crystal & space group & system & functional & remark & result & experimental value \\
\hline
Cs2SnGeI6 & R3m & -2% uniaxial strain along [11-20] & GGA-PBEsol & - & cell volume per atom 42.7 A^3/atom & - \\
Ta$_{2}$Ag$_{9}$Ni & #123 & - & HSE06 hybrid DFT & doubtful & cell volume per atom 17.6 A^3/atom & - \\
InGa$_{5}$AsP$_{5}$ & #156 & - & GGA-PBEsol & - & E$_{form}$ -0.33 eV/atom & - \\
Ni3Au4 & I4/mmm & -1.2% uniaxial strain along [100] & r2SCAN meta-GGA & - & electronic density of states near the Fermi level (within about 0.2 eV) 0.740 states/eV per atom; degree of spin polarisation around E$_{F}$ -47.97 %; largest single-site spin moment (m$_{max}$) 0.684 μB & - \\
Fe$_{3}$CoNi$_{8}$ & #65 & +1.5% (001) biaxial strain, out-of-plane dimension fixed & PET-OMat-S (machine-learned potential) & - & energy difference ΔE with respect to the unstrained lattice 6.008 meV/atom; average in-plane stress (tensile positive) 5.718 GPa & - \\
CuVAl & I4mm & - & r2SCAN meta-GGA & - & E$_{form}$ -0.17 eV/atom & - \\
TaSe5 & Cmcm & - & r2SCAN+D3(BJ) & - & lattice parameter a 3.517 Å; lattice parameter b 13.45 Å; cell length c 12.54 Å; D$_{calc}$ 6.446 g/cc; mean distance to the closest neighbouring atom 2.521 Å; distance from selenium to the closest atom in its first coordination shell 2.332 Å & - \\
VPt$_{4}$Si$_{5}$ & #156 & - & HSE06 hybrid DFT & - & cell volume per atom 15.9 A^3/atom & - \\
YCo & #63 & -3% [100] uniaxial strain & r2SCAN meta-GGA & - & largest Y–ligand distance in the first coordination shell 3.160 Å; mean ε$_{trans}$ 1.223 % & - \\
UCu$_{2}$Si$_{2}$ & #139 & - & r2SCAN meta-GGA & - & magnetization M 0.53 Bohr magnetons per atom & saturation moment per atom = 0.35 μB (single crystal, 2 K, magnetisation) \\
TlPb$_{2}$F$_{5}$ & #139 & - & vdW-DF3-opt2 & - & C33 34.33 GPa; C44 7.00 GPa; Voigt-Reuss-Hill Poisson ratio ν$_{VRH}$ 0.307 & - \\
NiZrGeAs & #129 & under an applied pressure of 2 GPa & DFT-LDA & - & magnetization M 0.00 Bohr magnetons per atom & - \\
C$_{14}$H$_{16}$Cu$_{2}$N$_{8}$S$_{4}$ & #2 & under an applied pressure of 1.5 GPa & r2SCAN+D3(BJ) & - & lattice parameter a 6.943 Å; lattice parameter b 8.169 Å; cell length c 8.602 Å; D$_{calc}$ 2.105 g/cc; mean distance to the closest neighbouring atom 1.223 Å; distance from carbon to the closest atom in its first coordination shell 1.078 Å & C14H16Cu2N8S4 (P-1): a = 7.668, b = 8.251, c = 8.861 Å (100 K, X-ray diffraction, on the paper's own axes) \\
Sr$_{2}$NH & #227 & lattice fixed to that of Sr$_{2}$NF & r2SCANh & - & calculated VBM–CBM gap 2.54 eV & - \\
Na2SrMnP2O8 & P-3m1 & - & SevenNet-l3i5 (machine-learned potential) & - & Hill-averaged shear modulus G$_{H}$ 22.31 GPa; Young's modulus (Voigt–Reuss–Hill average) 60.99 GPa; C11 128.4 GPa; C12 70.71 GPa; C13 47.39 GPa; C33 108.1 GPa & - \\
In$_{4}$Bi$_{3}$PS$_{4}$ & #8 & - & GGA-PBEsol & - & D$_{calc}$ 6.313 g/cc; mean distance to the closest neighbouring atom 2.559 Å; lattice parameter a 9.636 Å; lattice parameter b 8.146 Å; cell length c 9.086 Å; β angle of the conventional unit cell 113.3 ° & - \\
K$_{2}$PbCl$_{4}$ & #12 & under biaxial strain of -0.8% in the (001) plane & GGA-PBEsol & - & calculated lowest direct band-gap energy E$_{dir}$ 3.424 eV & - \\
In6AsN5 & P31m & - & GGA-PBEsol & - & Hill-averaged shear modulus G$_{H}$ 45.27 GPa; Young's modulus (Voigt–Reuss–Hill average) 120.1 GPa; C11 178.6 GPa; C12 88.08 GPa; C13 75.37 GPa; C33 199.8 GPa & - \\
AuSi$_{2}$ & #61 & +1.5% [100]/[001] shear strain & SG4 & - & calculated VBM–CBM gap 0.00 eV & - \\
ordered Ta$_{0.5}$Nb$_{0.5}$N & #164 & lattice fixed to that of TaMoN$_{2}$ & r2SCAN meta-GGA & - & electronic density of states near the Fermi level (within about 0.4 eV) 0.259 states/eV per atom & - \\
CsSnI$_{2}$Br & #47 & optimization started from an orthorhombic Pmmm cell & MACE-MPA-0 (machine-learned potential) & - & E$_{form}$ -1.16 eV/atom & - \\
LiNi2Al & P4/mmm & - & DFT-LDA & - & E$_{form}$ -0.36 eV/atom & - \\
BaPdPt$_{2}$O$_{6}$ & #65 & - & r2SCAN meta-GGA & - & cell volume per atom 13.0 A^3/atom & - \\
NpGa$_{3}$ & #123 & +1.5% [110] uniaxial strain & HSE06 hybrid DFT & not the ground state & electronic density of states near the Fermi level (within about 0.4 eV) 0.336 states/eV per atom; largest single-site spin moment (m$_{max}$) 3.527 μB & unstrained NpGa3 (Pm-3m): ordered moment = 1.56 μB (polycrystal, for Np, 237Np Mössbauer hyperfine field) \\
LaAgIn$_{5}$ & #123 & - & r2SCAN meta-GGA & - & cell volume per atom 25.9 A^3/atom & - \\
BeMg3S4 & I-42m & - & GLLB-SC & - & harmonic mean of the directional hole effective masses 0.750 mₑ & - \\
CuO2 & Cmcm & - & r2SCAN+rVV10 & - & electronic density of states near the Fermi level (within about 0.2 eV) 0.960 states/eV per atom & - \\
HgBi$_{2}$O$_{4}$ & #12 & - & MACE-MPA-0 (machine-learned potential) & - & E$_{form}$ -1.08 eV/atom & - \\
HfZrO$_{2}$Se$_{2}$ & #25 & under an applied pressure of 4 GPa & GGA-PBEsol & doubtful & one-third of the trace of the high-frequency dielectric tensor 10.72; isotropically averaged refractive index n(λ → ∞) 3.275 & - \\
Gd3Sn7 & Cmmm & - & GGA-PBEsol & - & magnetization M 2.08 Bohr magnetons per atom & - \\
Co$_{2}$Pt$_{3}$Ni$_{3}$ & #8 & - & r2SCAN meta-GGA & - & electronic density of states near the Fermi level (within about 0.2 eV) 0.887 states/eV per atom; degree of spin polarisation around E$_{F}$ -66.16 %; largest single-site spin moment (m$_{max}$) 2.080 μB & - \\
ZrTiVS6 & Cm & on the lattice of ZrTiVSe6 & HSE06+D3(BJ) & - & calculated VBM–CBM gap 0.72 eV & - \\